DFT results

optB86b-vdW run on alpha-PbO in P4/nmm finished: formation energy = -1.19 eV/atom [lab value: formation enthalpy = -219.4 kJ/mol, or -1.137 eV/atom (red tetragonal, 298 K)]
r2SCAN+rVV10 run on triclinic Cs2Mg25H52 in P1, No. 1 finished: shear modulus = 23 GPa, Young's modulus = 58 GPa
r2SCAN+rVV10 run on orthorhombic Zr3Te7 in Pmmn, No. 59 finished: bulk modulus = 28 GPa
r2SCANh run on CuFeS2 in I-42d finished: largest atomic moment = 3.59 μB, magnetisation = 0.00 T [lab value: ordered moment = 3.85 μB (chalcopyrite, tetragonal, for Fe, powder neutron diffraction)]
r2SCAN+U run on tetragonal Li2MnHfO4 in P41, No. 76 finished: formation energy = -2.75 eV/atom
r2SCAN run on tetragonal Hf2TiOs2Au2 in I4/mmm, No. 139 finished: bulk modulus = 189 GPa
r2SCAN run on monoclinic W5Mo4Re3Si24 in C2/m, No. 12 finished: density = 8.81 g/cm³, energy above competing phases = 32 meV/atom, cohesive energy = 5.82 eV/atom, states at Fermi level = 0.19 per eV per atom
r2SCAN+rVV10 run on tetragonal BaAg2O2 (211) in I41/amd, No. 141 (remark: perhaps lowered by a distortion) finished: surface energy = 0.93 J/m2
r2SCAN run on Pt5Cd3 in Cmmm finished: density = 16.49 g/cm³, energy above competing phases = 7 meV/atom, cohesive energy = 4.27 eV/atom, states at Fermi level = 0.58 per eV per atom
r2SCAN run on monoclinic VS in P2/m, No. 10 finished: density = 3.73 g/cm³, energy above competing phases = 608 meV/atom, cohesive energy = 4.52 eV/atom, states at Fermi level = 0.61 per eV per atom [lab value: VS (phase not stated): density = 4.89 g/cm³]
r2SCAN+rVV10 run on orthorhombic Li3B4N4 in Immm, No. 71 finished: density = 2.10 g/cm³, cohesive energy = 5.51 eV/atom, states at Fermi level = 0.083 per eV per atom
the study of doping limits (r2SCAN+rVV10, against HSE06's band edges) run on tetragonal CsCaSb in P4/nmm, No. 129 finished: p-type doping limit above the valence-band top = 0.00 eV, n-type doping limit below the conduction-band bottom = -0.45 eV, higher doping limit = 0.00 eV
r2SCAN run on monoclinic MnSc2UHfN5 in Cm, No. 8 finished: density = 8.69 g/cm³, energy above competing phases = 115 meV/atom, cohesive energy = 6.38 eV/atom, states at Fermi level = 0.27 per eV per atom
r2SCAN run on triclinic Lu8O11 in P1, No. 1 finished: bulk modulus = 148 GPa
r2SCAN run on cubic Sc6Ti20WC26 in Fm-3m, No. 225 finished: formation energy = -0.85 eV/atom
r2SCAN+D4 run on orthorhombic GeTe in Pca21, No. 29 finished: exfoliation energy = 18.5 meV/Å²
r2SCAN+rVV10 run on K2Ba4SbAsO2 in Cmcm finished: density = 4.86 g/cm³, cohesive energy = 3.96 eV/atom
r2SCAN run on Na2P3H in P-1 finished: volume = 20.3 Å³/atom
r2SCAN run on monoclinic LiCuMgSnS4 (10-1) in Pc, No. 7 finished: surface energy = 0.55 J/m2
HSE06 run on tetragonal RbK2Ta(O2)4 in I-42m, No. 121 finished: calculated band gap = 5.46 eV
PBEsol run on tetragonal Ti2WPb in P4/nmm, No. 129 finished: density = 10.50 g/cm³, energy above competing phases = 150 meV/atom, states at Fermi level = 1.10 per eV per atom
r2SCAN run on orthorhombic TaNbCu2Al2 (001) in Amm2, No. 38 finished: surface energy = 2.43 J/m2
r2SCAN+rVV10 run on orthorhombic GeSi3C4 (110) in Pmn21, No. 31 finished: surface energy = 2.89 J/m2
DD-RSH-CAM with spin-orbit coupling run on tetragonal CdZn3Te4 in I-42m, No. 121 finished: calculated excess of the least direct gap over the band gap by DD-RSH-CAM = 0.00 eV
r2SCAN run on monoclinic LuZrF7 (001) in P21, No. 4 finished: adsorption energy of CO by the try's functional = -0.30 eV
DD-RSH-CAM with spin-orbit coupling run on rhombohedral Li2TaNbO6 in R3, No. 146 finished: calculated excess of the least direct gap over the band gap by DD-RSH-CAM = 0.07 eV
r2SCAN+rVV10 run on half-Heusler ScNiSb in F-43m, (110) surface, no spin finished: surface energy = 1.73 J/m2
PBEsol run on monoclinic CuZr2N2S2 in P2/m, No. 10 finished: density = 5.32 g/cm³, energy above competing phases = 103 meV/atom, states at Fermi level = 0.48 per eV per atom
r2SCAN run on tetragonal Mg5Tl2In12Si5As4P20 in I-42m, No. 121, neutral Va_Mg finished: change of the net moment by a vacancy = 1.36 μB
r2SCAN+rVV10 run on monoclinic Sb3Te2S2 (20-1) in C2/m, No. 12 finished: surface energy = 0.26 J/m2
r2SCAN run on cubic PdAl2 in Fm-3m, No. 225 finished: volume = 17.1 Å³/atom
r2SCAN+rVV10 run on rhombohedral SrLa2O4 in R-3m, No. 166 finished: shear modulus = 44 GPa, Young's modulus = 116 GPa